1. NbRu (P4/mmm), at 5 GPa: GGA-PBEsol Fermi-surface average of vF 4.751 10⁵ m/s
2. HfTiN2 (P-6m2), +2.25% shear strain between [11-20] and [1-100]: DFT-LDA (remark: doubtful) Fermi-surface average of vF 4.198 10⁵ m/s
3. TiFe (Pm-3m): r²SCAN Fermi-surface average of vF 5.314 10⁵ m/s
4. BaC₂ (barium carbide) (I4/mmm), on the lattice of CaC2: DFT-LDA Fermi-surface average of vF 3.590 10⁵ m/s
5. PdGe (Pmma): GGA-PBEsol (remark: doubtful) Fermi-surface average of vF 6.709 10⁵ m/s
6. FeO (iron oxide) (Fm3̄m), +1% biaxial strain in the (001) plane: DFT-LDA Fermi-surface average of vF 3.045 10⁵ m/s, largest local magnetic moment (spin contribution) 3.387 Bohr magnetons, total energy per atom referenced to zero strain 0.842 meV atom⁻¹, ⟨σ∥⟩ (tension positive) 1.553 GPa; vs experimental value: FeO (Fm-3m): ordered moment 4.03 μB (for Fe, for the composition Fe₀.₉₉O, at 8 K, by neutron diffraction, on a powder)
7. IrAl3 (R-3m), -2.4% uniaxial strain along [1-100], other dimensions held: GGA-PBEsol (remark: doubtful) Fermi-surface average of vF 6.481 10⁵ m/s
8. cubic TaN: GGA-PBE Fermi-surface average of vF 9.987 10⁵ m/s